First-principles data

An atomically thin sheet of GaInSe$_2$ was studied in PBE+D3 (remark: doubtful), where its electron affinity equals 4.53 eV.
Ta2O5 (space group Pmmn) (+2.25% biaxial strain in the (010) plane, other dimensions held) was studied in PBE, where its calculated band gap equals 2.44 eV. In the lab, unstrained Ta2O5 (phase not stated) shows a band gap of 4.1 eV (approximate value).
Al$_3$InN$_6$Sc$_2$ (space group Cm) (-4.5% (001) biaxial strain) was studied in PBEsol (remark: doubtful), where its hole mass (harmonic mean over directions) equals 0.816 m_e.
Ruddlesden-Popper HfO$_4$Sr$_2$ (under uniaxial strain of +2% in the [100] direction) was studied in PET-OMAD-S (machine-learned potential), where its energy relative to the unstrained cell equals 4.320 meV/atom and its uniaxial stress, positive in tension equals 4.510 GPa.
Within r²SCAN, Al$_2$O$_4$Zn (space group Fd-3m) (constrained to the CdAl$_2$O$_4$ lattice) is found to have a calculated smallest direct gap of 3.921 eV.
infinite-layer CaCoO$_2$ (space group P4/mmm) (under uniaxial strain of +2% in the [100] direction) was studied in PBEsol, where its net magnetic moment equals 0.51 μB per atom.
MgO$_2$Sn (space group P4/nmm) was studied in rev-vdW-DF2, where its density equals 4.173 g/cm³, its mean distance to the nearest neighbour equals 2.125 Å, its lattice constant a equals 3.941 Å, its lattice constant c equals 8.968 Å and its mean distance from the Mg site to its 4 nearest neighbours equals 1.976 Å.
Zr2Ti2CrN5 (space group Immm) (+1.5% uniaxial strain along [100]) was studied in PBEsol, where its longest distance from Cr to its first shell of neighbours equals 2.178 Å and its mean transverse strain equals -0.368 %.
ε-NTa (space group P-62m) (under uniaxial strain of -0.8% in the [0001] direction) was studied in MACE-MPA-0 (machine-learned potential), where its energy relative to the unstrained cell equals 0.817 meV/atom and its uniaxial stress, positive in tension equals -2.905 GPa.
hexagonal CrTe (-1% (0001) biaxial strain) was studied in r²SCAN (remark: not the ground state), where its density of states within about 0.2 eV of the Fermi level equals 1.119 states/eV per atom, its mean Fermi velocity equals 3.061 10⁵ m/s and its largest spin moment on one atom equals 3.705 μB. Experimentally, unstrained CrTe (NiAs type, P63/mmc) has an ordered moment of 2.45 μB (for Cr).
Within LAK, Br$_2$HgNa (space group R-3m) is found to have a density of states within about 0.2 eV of the Fermi level of 1.008 states/eV per atom and a mean Fermi velocity of 1.730 10⁵ m/s.
Within r²SCAN, Hf6NbC4N3 (space group R3m) is found to have a lattice constant a of 3.246 Å, a lattice constant c of 55.26 Å, a density of 12.39 g/cm³ and a mean distance to the nearest neighbour of 2.263 Å.
Within BLYP, CaCrO$_6$Y$_2$ (space group R-3) is found to have a net magnetic moment of 0.20 μB per atom.
An atomically thin sheet of PbSe was studied in PBEsol, where its mean in-plane Young's modulus of the sheet equals 53.02 N/m.
As$_2$In$_5$P$_2$Sb (space group Imm2) (-3% (001) biaxial strain) was studied in GFN1-xTB (tight binding), where its volume equals 27.9 Å³ per atom.
Within PBE0@PBE, Ge2Bi2Te5 (space group Cm) (+1% biaxial strain in the (100) plane) (remark: doubtful: the step to a band edge, which was taken from another method's bands, may not hold here) is found to have a calculated smallest direct gap of 1.275 eV.
Ag$_2$Cu$_3$NiSn$_2$ (space group Amm2) (+2% (001) biaxial strain) was studied in PBEsol, where its calculated band gap equals 0.00 eV.
Within r2SCAN+D3(BJ), H2O (space group P42nm) (+1.2% uniaxial strain along [001]) is found to have a hole mass (harmonic mean over directions) of 2.288 m_e, an energy relative to the unstrained cell of 0.016 meV/atom and a uniaxial stress, positive in tension of 0.290 GPa.
Within SCAN, Fe$_4$Mn (space group I4/mmm) (+2% (001) biaxial strain) is found to have a net magnetic moment of 2.83 μB per atom.
Within PBE, A-type Pr2O3 (space group P-3m1) (-4.5% uniaxial strain along [1-100]) is found to have a mean transverse strain of 2.270 %.
NbP (space group F-43m) was studied in PBEsol, where its formation energy equals -0.02 eV per atom.
HgS$_4$V$_2$ (space group Fd-3m) was studied in LDA, where its net magnetic moment equals 0.55 μB per atom.
Within PET-MAD-S 1.6 (machine-learned potential), alpha-Ga$_2$O$_3$ (+3% (0001) biaxial strain, out-of-plane dimension fixed) is found to have an energy relative to the unstrained cell of 28.86 meV/atom and a mean in-plane stress, positive in tension of 14.96 GPa.
K2ClBr (space group R-3m) was studied in PBEsol, where its lowest optical phonon at the zone centre (negative if imaginary) equals 85.01 cm⁻¹, its mean electronic relative permittivity equals 2.509, its long-wavelength refractive index (mean over directions) equals 1.584 and its birefringence (extraordinary less ordinary index) equals -0.003.
CaFeH$_3$ (space group Pm-3m) was studied in SevenNet-l3i5 (machine-learned potential), where its shear modulus (Hill average) equals 36.14 GPa, its Young's modulus (Hill average) equals 97.95 GPa, its elastic constant C11 equals 163.7 GPa, its elastic constant C12 equals 87.14 GPa and its elastic constant C44 equals 34.78 GPa.
Within SevenNet-0 (machine-learned potential), In2AlGaO6 (space group R3, No. 146) is found to have a bulk modulus of 156 GPa.
Within AM05, B1 PY is found to have a volume of 22.0 Å³ per atom. In the lab, PY (Fm-3m) shows a volume of 22.69 Å³/atom (diffraction).
Within PBE+D3(BJ), HNa (space group Fm-3m) (under uniaxial strain of +2.4% in the [001] direction) is found to have a mean electron effective mass of 0.47 electron masses.
Within PET-OMat-S (machine-learned potential), CoRu$_3$ (space group Immm) is found to have a formation energy of 0.36 eV per atom.
Within LDA, LiNaSe$_6$Ta$_2$ (space group Cmmm) is found to have a density of states within about 0.2 eV of the Fermi level of 0.244 states/eV per atom.
CsCl-type BrTl (space group Pm-3m) was studied in SCAN, where its calculated band gap equals 2.25 eV. In experiments on BrTl (Pm-3m), the band gap is 2.7 eV (CsCl type, approximate).
Within r²SCAN, Cd$_2$MgSeTe$_2$ (space group P3m1) is found to have a lowest optical phonon at the zone centre (negative if imaginary) of 27.62 cm⁻¹.